monoclinic RuIr₃Si₈ (C2/m) by rSCAN (remark: doubtful: it includes the strain energy of another functional's geometry) → ΔH_f -0.43 eV per atom
CuBSe2 (P3m1) by DFT (LDA) → atomic volume 16.6 Å^3/atom
cubic TaMn₂Al (Fm-3m) by DFT-PBEsol → electronic density of states near the Fermi level (within about 0.2 eV) 0.770 states/eV per atom, average electron speed at the Fermi level 2.286 10⁵ m/s, spin polarization P close to the Fermi level -93.06 %, maximum local spin moment 1.133 Bohr magnetons
trigonal Se (P3221) by PBEsol+D3(BJ) → single-crystal elastic constant C44 55.83 GPa [experiment: C44 18.3 GPa (single crystal)]
TiWO5 (Amm2) by DFT-PBE (remark: without LO-TO splitting) → maximum zone-center phonon frequency (no LO-TO splitting) 827 cm^-1
trigonal In₂Ga₂Se₃Te (P3m1) by PET-OMAD-S+D3(BJ) (machine-learned potential) → ΔH_f -0.39 eV per atom
orthorhombic Ni₃Au₃InSn (Pmm2) by LAK → calculated band-gap energy 0.00 eV
anatase HfO₂, ε_biax = +0.5% in the (001) plane by DFT-PBEsol (remark: doubtful) → hole effective mass m_h* harmonically averaged over directions 1.036 mₑ
tetragonal ZrSiO (P4/nmm) by DFT-PBEsol → bulk modulus B_0 186 GPa
orthorhombic NaNiO₂ (Cmcm), magnetic moments reversed on every other (010) plane by DFT-PBEsol → maximum local spin moment 0.677 Bohr magnetons, total energy relative to the FM-initialised calculation 23.92 meV per Ni atom [experiment: NaNiO2 (monoclinic Jahn-Teller distorted layered structure, C2/m): ordered moment 1 μB (powder, for Ni, neutron diffraction)]
ReSnS2Te2 (Imm2) by LAK → electronic density of states near the Fermi level (within about 0.4 eV) 0.282 states/eV per atom
tetragonal SrPbHf₂O₆ (P4/mmm) by PW91 (remark: doubtful) → hole effective mass m_h* harmonically averaged over directions 1.585 mₑ
orthorhombic RbAlO₂ (Pna2₁), ε_biax = -2% in the (001) plane by DFT-PBE → unit-cell edge length a 5.575 Å, length of lattice vector b 7.800 Å, unit-cell edge length c 5.813 Å, ρ 3.796 g/cm3, mean nearest-neighbour distance 2.027 Å, shortest Rb–neighbor distance in the first coordination shell 2.817 Å
Pd3Au2CuSn2 (Pmm2) by MACE-MPA-0 (machine-learned potential) → ΔH_f -0.27 eV per atom
orthorhombic WMo₂ (Fmmm) by PET-OMat-S (machine-learned potential) → ΔH_f 0.00 eV per atom
orthorhombic ScB₇N₈ (Amm2) by GFN1-xTB (tight binding) → atomic volume 8.7 Å^3/atom
trigonal ZrSi₅C₆ (P31m) by PET-OMAD-S+D3(BJ) (machine-learned potential) → bulk modulus B_0 205 GPa
orthorhombic SiHfS₄ (Cmmm) by DFT-PBEsol → ΔH_f -0.94 eV per atom
hexagonal LaPrCl₆ (P-6) by DFT-PBEsol → magnetic moment per atom 0.25 Bohr magnetons per atom
monoclinic W₂Mo₂S₃Se₅ (Pm), ε_biax = +1.2% in the (001) plane by PBE+D3(BJ) → unit-cell edge length a 5.656 Å, length of lattice vector b 3.270 Å, unit-cell edge length c 12.51 Å, ρ 7.540 g/cm3, mean nearest-neighbour distance 2.463 Å, shortest W–neighbor distance in the first coordination shell 2.406 Å
tetragonal FePdPt₂ (I4/mmm) by DFT-PBEsol → unit-cell edge length a 3.850 Å, unit-cell edge length c 7.645 Å, ρ 16.19 g/cm3, mean nearest-neighbour distance 2.713 Å
orthorhombic HfZr₂GeO₈ (C222) by DFT-PBE → calculated smallest valence-to-conduction band gap at the same k-point 3.423 eV
HfWN2 (P-6m2), +4.5% shear strain between [0001] and [11-20] by DFT-PBE → mean nearest-neighbour distance 2.177 Å, shortest Hf–neighbor distance in the first coordination shell 2.294 Å, largest Hf–ligand distance in the first coordination shell 2.417 Å
hexagonal NbWIr₆ (P-6m2), uniaxially strained by -2% along [0001] by CHGNet 0.3.0 (machine-learned potential) → atomic volume 15.0 Å^3/atom
AlGaO3 (R3c), -0.5% uniaxial strain along [0001] by DFT (LDA) → hole effective mass m_h* harmonically averaged over directions 1.497 mₑ, energy relative to the unstrained structure 0.288 meV/atom, uniaxial stress σ (positive in tension) -1.789 GPa
tetragonal RbCd₂AsSe (I-4m2) by DFT-r2SCAN → ΔH_f -0.57 eV per atom
Mg3ZnO4 (R-3m), +1% uniaxial strain along [0001] by rigid-ion Morse (force field) → atomic volume 9.5 Å^3/atom
tetragonal Al₃P₂As (I-4m2) by GFN1-xTB (tight binding) → lowest ω_opt(Γ) (< 0 if imaginary) 81.99 cm^-1
orthorhombic LaSb₃O₉ (C222₁) by DFT-PBEsol (remark: doubtful) → hole effective mass m_h* harmonically averaged over directions 3.689 mₑ
orthorhombic LaLuO₃, uniaxially strained by +3% along [001] by DFT-PBEsol → unit-cell edge length a 5.924 Å, length of lattice vector b 8.253 Å, unit-cell edge length c 5.957 Å, ρ 8.254 g/cm3, mean nearest-neighbour distance 2.241 Å, shortest Lu–neighbor distance in the first coordination shell 2.209 Å
tetragonal ZnSnSb₂ (I-42d), uniaxially strained by +1.6% along [001] by PET-MAD-S 1.6 (machine-learned potential) → lowest ω_opt(Γ) (< 0 if imaginary) 58.28 cm^-1
cubic PbSrFeBiO₆ (F-43m) by DFT-PBEsol (remark: not the ground state; doubtful) → electronic density of states near the Fermi level (within about 0.2 eV) 0.205 states/eV per atom, spin polarization P close to the Fermi level -81.94 %